Formula  Space group  Case  Functional  Remark  Result  lab value
naquite (FeSi)  -  uniaxially strained by +1.6% along [111]  PBEsol  without LO-TO splitting  ω_max(Γ) 479 cm-1  unstrained FeSi (cubic B20, P213): highest zone-centre phonon = 454 cm⁻¹ (single crystal, 4 K, far-infrared reflectivity)
Sb  P4/mmm  -  MACE-MPA-0 (machine-learned potential)  -  V/N 30 Å³ per atom  Sb (R-3m): volume = 30.20 Å³/atom (diffraction)
MgMnTe2  P-4m2  -  SevenNet-0+D3(BJ) (machine-learned potential)  -  formation energy per atom -0.4 eV per atom  -
Nb4CN3  Cmmm  -  MACE-MPA-0 (machine-learned potential)  -  V/N 11 Å³ per atom  -
B6N5As  R32  -  rVV10  -  formation energy per atom -0.7 eV per atom  -
ordered Na0.5Li0.5O  P3m1  -  PBEsol  doubtful  theoretical direct gap E_g,dir 1.861 eV  -
W2SSe3  Pmn21  -  PBE0@PBE  -  theoretical direct gap E_g,dir 2.287 eV  -
Ti2TaAg3  P4/mmm  -  SevenNet-l3i5 (machine-learned potential)  -  bulk modulus K 136 GPa  -
NbReS4  -  ultrathin sheet  PBE  -  conduction band minimum below the vacuum level 4.5 eV  -
Mg2Cd2SeTe3  Amm2  -  PET-MAD-S 1.6 (machine-learned potential)  -  bulk modulus K 39 GPa  -
LaYO3  P3m1  -  LDA  -  CBM effective mass 0.96 m0  -
Ba2ZrTiO6  Fm-3m  biaxially strained by -0.8% in the (110) plane  rigid-ion Morse (force field)  -  V/N 14 Å³ per atom  -